## Cd3HgS3Te in Cm
r2SCAN results
V/N: 27.7 A^3/atom

## ClGa2Sb in P-6m2
rev-vdW-DF2 results
V/N: 28.4 A^3/atom

## N4Nb3Ta in Pm, -1% axial strain in the [010] direction
PBE results
V/N: 13.0 A^3/atom

## columbite O2Ti, biaxial ε∥ = -1.2%, (010) plane
GFN1-xTB (tight binding) results
V/N: 9.0 A^3/atom
observed: unstrained O2Ti (P42/mnm): volume 10.38 Å³/atom (diffraction)

## AsGa3P2 in Imm2
GFN1-xTB (tight binding) results
V/N: 22.9 A^3/atom

## B2PSb in R3m
PBEsol results
V/N: 14.7 A^3/atom

## corundum-type Mg4O9Ta2, biaxial ε∥ = -1.5%, (11-20) plane
PBEsol results
V/N: 10.6 A^3/atom
observed: unstrained Mg4O9Ta2 (P-3c1): volume 10.82 Å³/atom (diffraction)

## MoO6W in P4mm
LDA results
V/N: 13.6 A^3/atom

## Co3MgO4 in Amm2
PET-OMat-S (machine-learned potential) results
remark: not the ground state
V/N: 12.9 A^3/atom

## BaSrHfTiO6 in F-43m
PBE results
V/N: 13.6 A^3/atom

## KLaO6Sn2 in P4/mmm
PBEsol results
V/N: 13.4 A^3/atom

## wurtzite GaN in P63mc
SevenNet-l3i5+D3(BJ) (machine-learned potential) results
V/N: 11.5 A^3/atom
observed: volume 11.52 Å³/atom (diffraction)

## O3SnSr in P3m1
PBEsol results
V/N: 13.7 A^3/atom
observed: O3SnSr (Pnma): volume 13.13 Å³/atom (diffraction)

## Mg2O4Si in P-3m1, initialized in the C2/m phase
r2SCAN results
V/N: 10.7 A^3/atom
observed: Mg2O4Si (Pnma): volume 10.37 Å³/atom (295 K, diffraction)

## HfO4Zr in P-4m2, biaxial ε∥ = +1.2%, (100) plane
PBE results
V/N: 11.6 A^3/atom

## AsTe in Fm-3m
PBE results
V/N: 26.0 A^3/atom

## Ga4InP4Sb in R3m
r2SCAN results
V/N: 23.0 A^3/atom

## MoSi6W2 in C222, biaxial ε∥ = +0.5%, (001) plane
rev-vdW-DF2 results
V/N: 13.6 A^3/atom

## Hf2PtNiGe2 in P-4m2
PBE results
V/N: 18.3 A^3/atom

## Ag2PbGeSe4 in I-4
PET-MAD-S 1.6 (machine-learned potential) results
V/N: 28.9 A^3/atom

## Al3GaSe6 in Cm
r2SCAN results
V/N: 22.2 A^3/atom

## H2O3Te in P1
rev-vdW-DF2 results
V/N: 10.9 A^3/atom

## Si3C2Ge in Imm2, -3% biaxial strain in the (001) plane
PBEsol results
V/N: 12.4 A^3/atom

## C2PbTl2 in P-3m1
rev-vdW-DF2 results
V/N: 19.4 A^3/atom

## CdI3K in Pm-3m, at 8 gigapascals
PBEsol results
V/N: 32.8 A^3/atom

## Ba2SrTi3O9 in Cmmm, -1.5% uniaxial strain along [001]
rigid-ion Morse (force field) results
V/N: 12.5 A^3/atom

## Cu3Rh in Cmmm, biaxial ε∥ = +0.75%, (001) plane
PET-OMAD-S (machine-learned potential) results
V/N: 12.1 A^3/atom

## CuGaSSe in I212121
SevenNet-0 (machine-learned potential) results
V/N: 20.7 A^3/atom

## AlEu2Ru2 in Cmce
PBE+U results
V/N: 22.9 A^3/atom

## rhombohedral BaO3Ti, biaxial ε∥ = +3%, (0001) plane
PBE results
V/N: 14.3 A^3/atom
observed: unstrained BaO3Ti (R3m): volume 12.84 Å³/atom (diffraction)

## AlIrRuTi in P4mm, biaxial ε∥ = +1.2%, (110) plane
r2SCAN results
V/N: 14.3 A^3/atom

## Ge4S3Se in Pm
PBE results
V/N: 21.5 A^3/atom